Computed values

According to HSE, tetragonal Mg₂CaNP (space group P4/mmm, no. 123) has an average volume per atom of 16 Å^3/atom.

According to r2SCAN+SOC, Pd4Zn2InSn (space group P4/mmm) has an average volume per atom of 16 Å^3/atom.

According to GGA-PBEsol, ZnSiN2 (space group R3m) has an average volume per atom of 10 Å^3/atom.

At the HSE level, cubic CoRuZrSc (space group F-43m, no. 216) (remark: doubtful: a missing or small moment may come from starting with too little spin, or none) shows an average volume per atom of 16 Å^3/atom.

At the GGA-PBEsol level, trigonal Sc₃As₂Bi (space group P-3m1, no. 164) shows an average volume per atom of 22 Å^3/atom.

According to Stillinger-Weber (force field), Cd5Hg2S6Se (space group Imm2) (+2% uniaxial strain along [100]) has an average volume per atom of 26 Å^3/atom.

At the PET-OMat-S (machine-learned potential) level, hexagonal CuCsTe (space group P-6m2, no. 187) shows an average volume per atom of 34 Å^3/atom.

According to r²SCAN, hexagonal GaInZn₄O₇ (space group P6₃/mmc, no. 194) (-2.4% (0001) biaxial strain) has an average volume per atom of 11 Å^3/atom.

According to WC, cubic BiHgBaRb (space group F-43m, no. 216) has an average volume per atom of 37 Å^3/atom.

According to MACE-MPA-0 (machine-learned potential), BaSrTa2O6 (space group P4/mmm) has an average volume per atom of 14 Å^3/atom.

At the GGA-PBEsol level, B2 PdCu (space group Pm-3m) (at 4 GPa) shows an average volume per atom of 13 Å^3/atom. As measured, PdCu (Pm-3m) at ambient pressure has a volume of 13.34 Å³/atom (diffraction).

At the PET-OMAD-S+D3(BJ) (machine-learned potential) level, trigonal ordered K₀.₅Na₀.₅CuSe (space group P-3m1, no. 164) (-2% (0001) biaxial strain) shows an average volume per atom of 20 Å^3/atom.

According to r2SCAN+SOC, TaW4 (space group R-3m) (+2% biaxial strain in the (11-20) plane) has an average volume per atom of 17 Å^3/atom.

According to r2SCAN+D3(BJ), tetragonal In₂CuAgTe₄ (space group I-42m, no. 121) (+1% (001) biaxial strain) has an average volume per atom of 32 Å^3/atom.

According to HSE, Ru2Co2Ni (space group P2/m) (remark: doubtful) has an average volume per atom of 13 Å^3/atom.

At the GFN1-xTB (tight binding) level, tetragonal Al₂InP₂As (space group I-4m2, no. 119) shows an average volume per atom of 23 Å^3/atom.

According to MACE-MPA-0 (machine-learned potential), orthorhombic W₃Ti₂C₅ (space group Amm2, no. 38) has an average volume per atom of 10 Å^3/atom.

At the GGA-PBEsol level, tetragonal ZnCuPd (space group I4mm, no. 107) shows an average volume per atom of 13 Å^3/atom.

According to LAK, cubic NbHf₃C₄ (space group Pm-3m, no. 221) has an average volume per atom of 12 Å^3/atom.

According to r²SCAN, hexagonal CoAuS₂ (space group P6₃/mmc, no. 194) has an average volume per atom of 17 Å^3/atom.

According to DFT-LDA, tetragonal LuLiS₂ (space group I4₁/amd, no. 141) has an average volume per atom of 18 Å^3/atom.

According to r²SCAN, Na2ZnSiS2Se2 (space group Fmm2) (+2.4% biaxial strain in the (010) plane) has an average volume per atom of 25 Å^3/atom.

At the GGA-PBEsol level, monoclinic RbSbO₂ (space group C2/c, no. 15) shows an average volume per atom of 21 Å^3/atom.

According to PET-MAD-S 1.6 (machine-learned potential), hexagonal AgLaSb (space group P-6m2, no. 187) has an average volume per atom of 27 Å^3/atom.